DFT results

Q: What does HISS give for a neutral Sc vacancy in ScVCr2O6 (R3) (40-atom cell)?
A: The calculated widest gap near the Fermi level is 3.560 eV, the calculated gap between filled and empty levels is 3.560 eV, the net spin moment of the cell is 19 μB and the largest spin moment on one atom is 2.629 μB.

Q: What does B1WC give for the Au_Ca defect in K2NiF4-type Ca2SiO4 (1 out of 10)?
A: The calculated widest gap near the Fermi level is 2.695 eV, the calculated gap between filled and empty levels is 1.094 eV, the net spin moment of the cell is 1 μB and the largest spin moment on one atom is 0.453 μB.

Task: estimate the hybrid DFT (HSE06) result for ordered Sn0.125Ge0.25Si0.625 (P1).
Answer: calculated widest gap near the Fermi level 0.614 eV and calculated gap between filled and empty levels 0.614 eV

Q: What does hybrid DFT (HSE06) give for Cd4Zn2S5Te (Cm)?
A: The calculated widest gap near the Fermi level is 1.253 eV and the calculated gap between filled and empty levels is 1.253 eV.

Q: What does HSE06+D3 give for Te substituting for Br in C2NH8Br (P21/m) (1 in 4)?
A: The calculated widest gap near the Fermi level is 3.338 eV, the calculated gap between filled and empty levels is 1.383 eV, the net spin moment of the cell is 1 μB and the largest spin moment on one atom is 0.579 μB.

Task: estimate the hybrid DFT (HSE06) result for the As_Te defect (next to 1 Cd and 3 Zn) in Cd3Zn4S3Te4 (R3m) (1 out of 12) (remark: doubtful: the run may have ended in a false, metastable or unconverged electronic or spin state).
Answer: calculated widest gap near the Fermi level 0.671 eV, calculated gap between filled and empty levels 0.000 eV, net spin moment of the cell 0.000 μB and largest spin moment on one atom 0.097 μB

As measured, GaP (P63mc) has a band gap of 2.19 eV (nanostructure, film, 10 K, photoluminescence excitation).
Q: What does HSE06+SOC give for Ti substituting for Ga in wurtzite GaP (P63mc) (1 in 18) (remark: doubtful: the k-mesh, or the interpolation on it, may be too coarse)?
A: The calculated widest gap near the Fermi level is 1.580 eV and the calculated gap between filled and empty levels is 1.580 eV.

When undoped NaNbO3 (Pbcm) is measured, the band gap is 3.4 eV (approximate typical value).
Task: estimate the DFT (LDA) result for the Pb_Na defect in NaNbO3 (R3c) (1 out of 8).
Answer: calculated widest gap near the Fermi level 1.861 eV and calculated gap between filled and empty levels 0.000 eV

Task: estimate the hybrid DFT (HSE06) result for the Ge_Sb defect in ordered Cs0.5Rb0.5CdSb (P-3m1) (1 out of 8) (remark: doubtful: the run may have ended in a false, metastable or unconverged electronic or spin state).
Answer: calculated widest gap near the Fermi level 0.495 eV, calculated gap between filled and empty levels 0.000 eV, net spin moment of the cell 0.000 μB and largest spin moment on one atom 0.000 μB

Task: estimate the hybrid DFT (HSE06) result for Li3NbO4 (I-43m).
Answer: calculated widest gap near the Fermi level 5.521 eV and calculated gap between filled and empty levels 5.521 eV

Task: estimate the r²SCAN+rVV10 result for HfTi2O6 (Cm).
Answer: calculated widest gap near the Fermi level 2.783 eV and calculated gap between filled and empty levels 2.783 eV

Task: estimate the HSE06+D3(BJ) result for In substituting for Cd in Cd2SnBr6 (C2/m) (1 in 8).
Answer: calculated widest gap near the Fermi level 1.094 eV, calculated gap between filled and empty levels 0.929 eV, net spin moment of the cell 1 μB and largest spin moment on one atom 0.393 μB

In experiments on undoped Cu2ZnSiS4 (orthorhombic, wurtzite-derived, Pmn21), the band gap is 3.04 eV.
Task: estimate the hybrid DFT (HSE06) result for Zr substituting for Zn in Cu2ZnSiS4 (Pmn21) (1 in 4).
Answer: calculated widest gap near the Fermi level 1.967 eV and calculated gap between filled and empty levels 0.624 eV

Experiment gives undoped MgGeO3 (Pbca) an optical gap of 5.68 eV (polycrystal, 295 K, diffuse reflectance).
Task: estimate the HLE17 result for Hf substituting for Mg in ilmenite-type MgGeO3 (R-3) (1 in 8).
Answer: calculated widest gap near the Fermi level 2.579 eV and calculated gap between filled and empty levels 1.742 eV

Task: estimate the r²SCAN+rVV10 result for the C_N defect (next to 1 Zr) in ordered BaZr0.5Ti0.5N2 (P4mm) (1 out of 16) (remark: doubtful).
Answer: calculated widest gap near the Fermi level 0.289 eV

Experiment gives TiO2 (Pbcn) a band gap of 3.18 eV (powder, nanostructure, valence-loss EELS and UV-VIS diffuse reflectance).
Task: estimate the hybrid DFT (HSE06) result for the Lu_Ti defect in TiO2-II (Pbcn) (1 out of 16).
Answer: calculated widest gap near the Fermi level 3.694 eV, calculated gap between filled and empty levels 0.156 eV, net spin moment of the cell 1 μB and largest spin moment on one atom 0.311 μB

Q: What does SG4 give for ordered Mg0.125Cd0.75Zn0.125Se (P-42m)?
A: The calculated widest gap near the Fermi level is 0.859 eV and the calculated gap between filled and empty levels is 0.859 eV.

Task: estimate the DD-r²SCANH result for the neutral H_i defect in SrSbAsO6 (P312) (27-atom supercell) (remark: doubtful).
Answer: calculated widest gap near the Fermi level 3.069 eV

Q: What does B3LYP give for BeCu2I4 (I-42m)?
A: The calculated widest gap near the Fermi level is 4.059 eV and the calculated gap between filled and empty levels is 4.059 eV.

Task: estimate the DFT (LDA) result for ordered LiSn0.5Ge0.5S2 (Cm).
Answer: calculated widest gap near the Fermi level 1.797 eV and calculated gap between filled and empty levels 1.797 eV

Q: What does mBEEF give for the Pb_Ge defect in Sc2GeTe4 (C2/m) (1 out of 5)?
A: The calculated widest gap near the Fermi level is 0.562 eV and the calculated gap between filled and empty levels is 0.562 eV.

Task: estimate the DD-RSH-CAM result for the Tl_Al defect in In3GaAl2Sb6 (P2) (1 out of 4).
Answer: calculated widest gap near the Fermi level 0.502 eV and calculated gap between filled and empty levels 0.502 eV

Q: What does hybrid DFT (HSE06) give for the neutral Li_i defect in portlandite CaH2O2 (70-atom supercell)?
A: The calculated widest gap near the Fermi level is 5.765 eV and the calculated gap between filled and empty levels is 0.000 eV.

Task: estimate the hybrid DFT (HSE06) result for the Al_C defect (site 1 of 2) in Y2C3N6 (C2/m) (1 out of 9).
Answer: calculated widest gap near the Fermi level 2.077 eV, calculated gap between filled and empty levels 2.077 eV, net spin moment of the cell 1 μB and largest spin moment on one atom 0.608 μB